TbVO4 (space group I41/amd)
functional: revPBE
shear modulus of a randomly oriented polycrystal: 46.6 GPa
orientation-averaged Young's modulus: 123 GPa
aggregate Poisson's ratio: 0.323
elastic constant C11: 205 GPa
elastic constant C12: 38.1 GPa
elastic constant C13: 77.0 GPa
experiment: C11 = 240 GPa, C12 = 55 GPa

matlockite-type PbBrF
functional: DFT-LDA
shear modulus of a randomly oriented polycrystal: 21.6 GPa
orientation-averaged Young's modulus: 57.6 GPa
aggregate Poisson's ratio: 0.333
elastic constant C11: 90.1 GPa
elastic constant C12: 50.5 GPa
elastic constant C13: 47.4 GPa

chalcopyrite ZnSnAs2 (space group I-42d)
functional: SCAN
shear modulus of a randomly oriented polycrystal: 35.6 GPa
orientation-averaged Young's modulus: 89.6 GPa
aggregate Poisson's ratio: 0.260
elastic constant C11: 93.3 GPa
elastic constant C12: 46.8 GPa
elastic constant C13: 46.2 GPa
experiment: Young's modulus = 97.7 GPa

inverse spinel NiFe2O4 (space group Imma)
functional: PBE+D3
remark: D3 may have made this false
shear modulus of a randomly oriented polycrystal: 60.2 GPa
orientation-averaged Young's modulus: 163 GPa
aggregate Poisson's ratio: 0.352
experiment: NiFe2O4 (Fd-3m): shear modulus = 73.4 GPa (polycrystal, 298 K), Young's modulus = 180 GPa, Poisson's ratio = 0.327 (polycrystal, 298 K)

orthorhombic Sb2S3
functional: SCAN
shear modulus of a randomly oriented polycrystal: 11.9 GPa
orientation-averaged Young's modulus: 31.3 GPa
aggregate Poisson's ratio: 0.313
elastic constant C11: 31.7 GPa
elastic constant C12: 14.0 GPa
elastic constant C13: 11.6 GPa

KI (space group Fm-3m)
functional: PBE+D3
shear modulus of a randomly oriented polycrystal: 6.48 GPa
orientation-averaged Young's modulus: 16.7 GPa
aggregate Poisson's ratio: 0.287
elastic constant C11: 33.6 GPa
elastic constant C12: 2.8 GPa
elastic constant C13: 2.8 GPa
experiment: shear modulus = 5.97 GPa (rock salt, single crystal, 295 K, Hill average of single-crystal constants, ultrasonic pulse), Young's modulus = 14 GPa, Poisson's ratio = 0.265 (298.15 K), C11 = 26.68 GPa (rock salt, single crystal), C12 = 4.3 GPa (cubic, single crystal, 298 K)

rocksalt EuSe
functional: HSEsol
shear modulus of a randomly oriented polycrystal: 33.1 GPa
orientation-averaged Young's modulus: 80.7 GPa
aggregate Poisson's ratio: 0.218
elastic constant C11: 120 GPa
elastic constant C12: 11.6 GPa
elastic constant C13: 11.6 GPa
experiment: C11 = 116 GPa (cubic, 77 K), C12 = 12 GPa (cubic, 77 K)

rocksalt YbS (space group Fm-3m)
functional: HSEsol
shear modulus of a randomly oriented polycrystal: 48.4 GPa
orientation-averaged Young's modulus: 115 GPa
aggregate Poisson's ratio: 0.191
elastic constant C11: 157 GPa
elastic constant C12: 15.0 GPa
elastic constant C13: 15.0 GPa